Simulation summary

Calculations on tetragonal Ba₂Sc₈Pd₆CuSb₈S₂ [No. 115] with DFT-r2SCAN yield a V/N of 23.1 Å³/atom.

Calculations on triclinic Ti₃₀WMo₆N₃₉ [No. 1] with DFT-r2SCAN yield a V/N of 9.7 Å³/atom.

Calculations on trigonal PbSnNb₂S₄ [No. 156] (NM calculation) with r²SCAN+rVV10 yield a V/N of 21.3 Å³/atom.

When WIr (Pmma) is measured, the volume is 14.78 Å³/atom (diffraction). With DFT-PBEsol, we obtain for monoclinic WIr [No. 10] a V/N of 14.8 Å³/atom.